In2Al4P3As3 (space group P3m1), -1% biaxial strain in the (0001) plane by GGA-PBEsol (remark: without LO-TO splitting) → highest zone-center phonon frequency 452 cm⁻¹
Ag2CsKTe2 (space group P-3m1, no. 164) by r²SCAN (remark: doubtful) → static dielectric constant 9.6
hexagonal magnesium diboride by GGA-PBEsol → volume 9.5 Å³ per atom [measured: volume 9.68 Å³/atom (diffraction)]
BeCN2 (space group I-42d, no. 122), at 3 GPa by PET-OMat-S (machine-learned potential) → mean lattice thermal conductivity at 300 K 22.79 W/(m K), lattice thermal conductivity across the c axis at 300 K 19.01 W/(m K), lattice thermal conductivity along the c axis at 300 K 30.33 W/(m K), mean lattice thermal conductivity at 300 K with a single isotope of each element 22.82 W/(m K)
CGe2Sn (space group R3m, no. 160), at 2 GPa by r²SCAN → lattice constant a 3.754 Å, lattice constant c 18.64 Å, density 6.043 g/cm³, mean distance to the nearest neighbour 2.152 Å, shortest distance from Sn to its first shell of neighbours 2.271 Å, longest distance from Sn to its first shell of neighbours 2.271 Å
GaNaSe2 (space group P-3m1, no. 164) by BEEF-vdW → mean electron effective mass 0.09 electron masses
GaIn3S2SeTe (space group Pm, no. 6) by optB88-vdW → volume 26.9 Å³ per atom
LuTaP2 (space group P63/mmc) by r²SCAN → lowest optical phonon at the zone centre (negative if imaginary) 71.53 cm⁻¹
corundum-type vanadium trioxide by r²SCAN → volume 10.0 Å³ per atom [measured: volume 9.91 Å³/atom (diffraction)]
Ba2GaO6Sb (space group Fm-3m, no. 225) by HISS+SOC → bulk modulus 177 GPa
Br2I2In2Pb (space group C2/m, no. 12), +2.4% equibiaxial strain in (100) by r²SCAN → calculated smallest direct gap 1.908 eV
Cd3Hg2S4Se (space group R3m) by r²SCAN → mean electron effective mass 0.07 electron masses
ZrS2 (zirconium disulphide) (space group P63mc, no. 186), ε_biax = -4.5% in the (0001) plane, all other strains zero by r2SCAN+D3(BJ) (remark: without LO-TO splitting) → highest zone-center phonon frequency 391 cm⁻¹ [measured: unstrained ZrS2 (P-3m1): highest zone-centre phonon 335 cm⁻¹ (Raman at room temperature)]
Ba4Ge3O10 (space group I4/mmm) by SCAN → calculated band gap 1.01 eV
Cs2SSb2SeTe2 (space group P1, no. 1) by AM05 → hole mass (harmonic mean over directions) 1.291 m_e
ZrV4Mo3 (space group P4/mmm) by HSE → density of states within about 0.2 eV of the Fermi level 0.938 states/eV per atom